Calculated properties

At the DFT-HSE06 level, SeF [P1, no. 1] shows a computed band gap of 2.33 eV. According to DFT-r2SCAN, MgNbIrZn [F-43m, no. 216] has a computed band gap of 0.18 eV. According to DFT-r2SCAN, Zr2Se [P4/nmm, no. 129] has a computed band gap of 0.00 eV. According to GW (G₀W₀@r2SCAN), wurtzite MgTe has a computed band gap of 4.14 eV. When it is measured, the band gap is 3.49 eV (β, wurtzite, direct). According to DFT-HSE06, GeTe [P3m1, no. 156] has a computed band gap of 0.00 eV. As measured, GeTe (amorphous) has an optical gap of 0.7 eV (amorphous). At the DFT-HSE06 level, O3-NaRhO2 shows a computed band gap of 3.22 eV. When it is measured, the band gap is 1.8 eV (298 K, UV-vis diffuse reflectance). According to DFT-HSE06, LaAm3N4 [Cmmm, no. 65] has a computed band gap of 0.00 eV. According to r2SCAN+U, UNb2O7 [Cmcm] has a computed band gap of 0.00 eV. According to DFT-HSE06, ScSe2 [C2/m] has a computed band gap of 0.90 eV. At the DFT-HSE06 level, Pd2PtPb [P4/mmm] shows a computed band gap of 0.00 eV. According to DFT-HSE06, Na2BeF4 [P21/c, no. 14] has a computed band gap of 9.21 eV. At the DFT-r2SCAN level, Tb5Ge3C [P63/mcm] (remark: 4f levels left out) shows a computed band gap of 0.00 eV.